Computed values

Task: estimate the PBE+D3(BJ) result for N8 Pb3 Si3 in R3 (remark: doubtful: it includes the strain energy of another functional's geometry).
Answer: formation energy 0.19 eV/atom

Q: What does GGA-PBEsol give for N4 V1 W1 Zr2 in Cm?
A: The volume is 10.7 Å³/atom.

Q: What does PBE+D3(BJ) give for Se1 Te1 W1 in P-6m2?
A: The formation energy is -0.28 eV/atom.

Q: What does LDA give for N5 Ru8 in P4/mmm (using the Ta8N5 cell parameters)?
A: The magnetic moment is 0.00 μB/atom.

Task: estimate the r²SCAN result for Co6 Ge3 Si3 Zr1 in P-6m2 ((0001) biaxial strain, ε = +0.8%).
Answer: lattice constant a 4.984 Å, lattice constant c 7.568 Å, density 7.620 g/cm³, mean distance to the nearest neighbour 2.376 Å, shortest distance from Ge to its first shell of neighbours 2.352 Å and longest distance from Ge to its first shell of neighbours 2.416 Å

Task: estimate the LDA result for Mo1 Re1 Se4 in P-6m2.
Answer: formation energy -0.43 eV/atom

Q: What does PW91 give for cubic CsPbCl3 in Pm-3m?
A: The volume is 37.5 Å³/atom.
In the lab, it shows a volume of 35.22 Å³/atom (diffraction).

Task: estimate the GGA-PBEsol result for Al1 O3 Y1 in R-3c ((0001) biaxial strain, ε = +0.5%) (remark: without LO-TO splitting).
Answer: highest zone-center phonon 754 cm-1

Task: estimate the GGA-PBEsol result for GeMoO5 in Pmn21 (+3% uniaxial strain along [010]).
Answer: volume 12.5 Å³/atom

Q: What does PBE0@PBE give for Al2 Ga1 In1 S6 in Pm?
A: The theoretical band gap is 3.31 eV.

Q: What does r²SCAN give for WSnS4 in Imma?
A: The lattice constant a is 6.772 Å, the lattice constant b is 7.609 Å, the lattice constant c is 10.66 Å, the density is 5.208 g/cm³, the mean distance to the nearest neighbour is 2.436 Å and the shortest distance from Sn to its first shell of neighbours is 2.621 Å.

Q: What does PBE+U give for Cu4 F7 Mn1 in F-43m?
A: The magnetic moment is 0.33 μB/atom.

Q: What does GGA-PBEsol give for a freestanding sheet of Hf1 Mo1 S4 (strained +2.25% along both in-plane axes)?
A: The mean distance to the nearest neighbour is 2.450 Å, the height between the outermost atoms is 3.100 Å, the shortest distance from Hf to its first shell of neighbours is 2.515 Å and the longest distance from Hf to its first shell of neighbours is 2.589 Å.

Task: estimate the GGA-PBE result for Al1 Bi3 O6 in R3.
Answer: volume 14.6 Å³/atom

Q: What does r²SCAN give for NbMoC2 in Pmm2?
A: The longest distance from C to its first shell of neighbours is 2.272 Å.

Q: What does r²SCAN give for SrMnO3 in Pm-3m (remark: not the ground state)?
A: The largest spin moment on one atom is 2.717 μB.
In experiments on it, the ordered moment is 2.6 μB (cubic, for Mn, 77 K).

Q: What does PBE+D3(BJ) give for In2 S1 Se1 in Pm (uniaxial strain ∥ [100]: -1%) (remark: doubtful)?
A: The static dielectric constant is 10.5.

Q: What does GGA-PBEsol give for Nb1 Pt2 Se4 Te2 in C2/m?
A: The density of states within about 0.2 eV of the Fermi level is 0.749 states/eV per atom.

Task: estimate the WC result for Al1 N5 Sc4 in Immm ((001) biaxial strain, ε = +1.5%).
Answer: volume 11.0 Å³/atom

Q: What does r2SCAN+rVV10 give for Pb2ScTaO6 in Pmm2 (remark: doubtful)?
A: The hole mass (harmonic mean over directions) is 0.617 m_e.

Q: What does PET-OMat-S (machine-learned potential) give for Ag1 Al2 Cu2 in R-3m?
A: The volume is 14.6 Å³/atom.

Task: estimate the GGA-PBE result for Hf1 O4 Zr1 in P-4m2 (uniaxial strain ∥ [110]: +2.4%).
Answer: theoretical band gap 4.02 eV

Task: estimate the revPBE result for Cu5 Ni3 in P2/m ((010) biaxial strain, ε = +1.5%).
Answer: energy relative to the unstrained cell 4.537 meV/atom and mean in-plane stress, positive in tension 3.922 GPa

Q: What does GGA-PBEsol give for epsilon-TaN in P-62m (+3% (0001) biaxial strain, out-of-plane dimension fixed) (remark: doubtful)?
A: The density of states within about 0.2 eV of the Fermi level is 0.106 states/eV per atom.

Q: What does r²SCAN give for a freestanding sheet of Ga2 Se1 Te1?
A: The mean in-plane Young's modulus of the sheet is 68.00 N/m.

Task: estimate the HSE result for Cl1 Cu1 F1 in F-43m.
Answer: magnetic moment 0.33 μB/atom

Task: estimate the GGA-PBEsol result for Pd2Si in Fm-3m (+1.5% biaxial strain in the (001) plane).
Answer: density 8.762 g/cm³, mean distance to the nearest neighbour 2.458 Å, shortest distance from Pd to its first shell of neighbours 2.458 Å, longest distance from Pd to its first shell of neighbours 2.458 Å and strain normal to the (001) plane -2.227 %
In experiments on unstrained Pd2Si (Fe2P type, P-62m), the density is 9.589 g/cm³ (X-ray density).

Task: estimate the LDA result for Hf2 Mg1 O5 in Cmcm (pressure: 2.5 GPa).
Answer: electron effective mass 1.53 m_e

Q: What does r2SCAN+rVV10 give for Mo3 O12 W1 in Pm?
A: The hole mass (harmonic mean over directions) is 1.729 m_e.

Task: estimate the GGA-PBEsol result for Ca3SbN in Pm-3m (+2% uniaxial strain along [110]).
Answer: density 3.788 g/cm³, mean distance to the nearest neighbour 2.603 Å, shortest distance from N to its first shell of neighbours 2.394 Å, longest distance from N to its first shell of neighbours 2.421 Å and mean transverse strain -0.324 %

Q: What does r²SCAN give for In1 N4 Sc3 in C2/m (+2.25% (001) biaxial strain, out-of-plane dimension fixed)?
A: The theoretical smallest direct gap is 1.747 eV.

Q: What does revPBE give for galena (PbS) (uniaxial strain ∥ [001]: +1.2%)?
A: The energy relative to the unstrained cell is 1.417 meV/atom and the uniaxial stress, positive in tension is 1.301 GPa.